First-principles data

At the HISS level, ZrPd5Ga (space group P4/mmm, No. 123) shows an atomic volume of 16.0 Å³ per atom.

According to PET-MAD-S 1.6 (machine-learned potential), Zr3Ir2RhIn3 (space group P-62m, No. 189) has an atomic volume of 18.8 Å³ per atom.

According to r2SCAN meta-GGA, La2Ir3PdSi4 (space group P-4m2, No. 115) has an atomic volume of 17.8 Å³ per atom.

At the HSE06 hybrid DFT level, MoP2 (space group Cmc2_1, No. 36) shows an atomic volume of 14.4 Å³ per atom.

According to PBEsol+D3(BJ), MgCu2F12 (space group P-4m2) (at 1 GPa) has an atomic volume of 12.2 Å³ per atom.

At the DFT (PBEsol) level, R-Nb2O5 (space group C2/m) (+0.75% biaxial strain in the (100) plane) shows an atomic volume of 14.0 Å³ per atom. As measured, unstrained Nb2O5 (C2/m) has a volume of 14.64 Å³/atom (diffraction).

At the PET-OMat-S (machine-learned potential) level, CoTi2S4 (space group C2/m) (at 2 GPa) shows an atomic volume of 15.3 Å³ per atom.

According to DFT (PBEsol), GaAl2C (space group P63/mmc) has an atomic volume of 13.4 Å³ per atom.

At the r2SCAN meta-GGA level, AgZnAlSe3 (space group Cm, No. 8) (ordering with Cm symmetry, 57% of pairs unlike) shows an atomic volume of 24.1 Å³ per atom.

At the DFT (PBEsol) level, Ru7Pb3 (space group C2/m, No. 12) shows an atomic volume of 16.1 Å³ per atom.

At the HSE06 hybrid DFT level, tetragonal SiS2 (space group I-42d) (at 6 GPa) shows an atomic volume of 19.2 Å³ per atom. In the lab, SiS2 (I-42d) at ambient pressure shows a volume of 21.34 Å³/atom (diffraction).

According to GAM, Na2H4InO4I (space group P4/nmm) has an atomic volume of 15.5 Å³ per atom.

According to r2SCAN meta-GGA, GeHf4C4Sn (space group I-4, No. 82) has an atomic volume of 17.7 Å³ per atom.

At the HSE06 hybrid DFT level, Ni2Ag3 (space group I4/mmm, No. 139) (remark: doubtful: the cell isn't fully relaxed) shows an atomic volume of 15.5 Å³ per atom.

At the r2SCAN meta-GGA level, Sr6TeS4Se (space group C2/m, No. 12) (at 1 GPa) shows an atomic volume of 29.2 Å³ per atom.

At the PET-MAD-S 1.6 (machine-learned potential) level, triclinic Ag2Mo2O7 ((100) in-plane biaxial strain of -1%) shows an atomic volume of 13.4 Å³ per atom. When unstrained Ag2Mo2O7 (P-1) is measured, the volume is 13.36 Å³/atom (diffraction).

According to r2SCAN meta-GGA, AlGa3O6 (space group R3) (+2% biaxial strain in the (0001) plane) has an atomic volume of 9.6 Å³ per atom.

According to rev-vdW-DF2, SrMgSCl2 (space group P2/m, No. 10) has an atomic volume of 25.2 Å³ per atom.

At the PET-OMat-S (machine-learned potential) level, TaCr2CN2 (space group P3m1, No. 156) shows an atomic volume of 9.2 Å³ per atom.

According to DFT (PBEsol), Pb2SiC (space group R3m, No. 160) (at 1 GPa) has an atomic volume of 20.8 Å³ per atom.

According to DFT (PBEsol), Si3C2Ge (space group C222, No. 21) (at 9 GPa) has an atomic volume of 12.6 Å³ per atom.

According to r2SCAN meta-GGA, Hf6SnBi2 (space group P-62m, No. 189) (-1.5% [0001] uniaxial strain) has an atomic volume of 22.6 Å³ per atom.

According to SevenNet-l3i5 (machine-learned potential), BaNiGe3 (space group I4mm, No. 107) has an atomic volume of 20.9 Å³ per atom.

According to rVV10, LiH4PCO3 (space group P2_1/c, No. 14) (-2.4% [010] uniaxial strain) has an atomic volume of 9.8 Å³ per atom. When unstrained LiH4PCO3 (P21/c) is measured, the volume is 9.95 Å³/atom (85 K, diffraction).

According to PET-OMat-S (machine-learned potential), VNiGa (space group P6_3/mmc, No. 194) has an atomic volume of 12.8 Å³ per atom.

According to r2SCAN+D3(BJ), SrHgGeSe4 (space group Ama2, No. 40) has an atomic volume of 27.8 Å³ per atom. In experiments on SrHgGeSe4 (Ama2), the volume is 27.61 Å³/atom (293 K, diffraction).

At the EAM (force field) level, Ni (space group R-3m, No. 166) shows an atomic volume of 11.0 Å³ per atom. When Ni (Fm-3m) is measured, the volume is 10.94 Å³/atom (293 K, diffraction).

According to r2SCAN meta-GGA, Sc4Si3GeO14 (space group R-3m) has an atomic volume of 9.4 Å³ per atom.

At the EAM (force field) level, Ta6PdPt (space group Pm-3, No. 200) (+1.6% [111] uniaxial strain) shows an atomic volume of 18.3 Å³ per atom.

At the HSE06 hybrid DFT level, FePdS2 (space group P-6m2, No. 187) shows an atomic volume of 17.0 Å³ per atom.

According to r2SCAN meta-GGA, Al2Ga2SnO8 (space group C2/m, No. 12) has an atomic volume of 11.2 Å³ per atom.

According to MACE-MPA-0 (machine-learned potential), Au6GeSO8 (space group I41/amd) has an atomic volume of 14.5 Å³ per atom.